First-principles data

Within PET-OMAD-S (machine-learned potential), magnesium diazide (MgN6) in #70 (remark: doubtful: it relaxed to a cell whose proportions differ from the given one's by over 8%) is found to have an average volume per atom of 18 Å3/atom. ZnCdSn2As4 in #82 was studied in r2SCAN meta-GGA, where its average volume per atom equals 27 Å3/atom. La4Ag3Cu in #123 was studied in GGA-PBEsol, where its average volume per atom equals 26 Å3/atom. Within PET-OMAD-S (machine-learned potential), Sc3RhIn3Sn2 in #189 is found to have an average volume per atom of 21 Å3/atom. NiMn in #10 was studied in r2SCAN meta-GGA (remark: doubtful: it relaxed to a cell whose proportions differ from the given one's by over 8%), where its average volume per atom equals 12 Å3/atom. In the lab, NiMn (P4/mmm) shows a volume of 11.89 Å³/atom (diffraction). erbium oxide fluoride (ErOF) in #166 was studied in PET-OMat-S+D3(BJ) (machine-learned potential), where its average volume per atom equals 13 Å3/atom. Sr2YAgSe4 in #10 was studied in r2SCAN meta-GGA, where its average volume per atom equals 27 Å3/atom. Within SevenNet-0 (machine-learned potential), TiTaN in #129 is found to have an average volume per atom of 13 Å3/atom. Within HSE06+D3, Li2Y2IBr7 in #8 is found to have an average volume per atom of 32 Å3/atom. L21 ScPd2In was studied in r2SCAN meta-GGA, where its average volume per atom equals 17 Å3/atom. Within MACE-MPA-0 (machine-learned potential), RhCu4Ag4 in #139 is found to have an average volume per atom of 15 Å3/atom. PtSnSe in #29 was studied in r2SCAN meta-GGA, where its average volume per atom equals 21 Å3/atom. RuPdGa2 in #65 was studied in PET-OMAD-S (machine-learned potential), where its average volume per atom equals 14 Å3/atom. SrMg5Se5S in #8 was studied in HSE06 hybrid DFT, where its average volume per atom equals 22 Å3/atom. Within SevenNet-l3i5+D3(BJ) (machine-learned potential), Sc4HfTiO10 in #38 is found to have an average volume per atom of 13 Å3/atom. CaBSi in #187 was studied in GGA-PBEsol, where its average volume per atom equals 15 Å3/atom.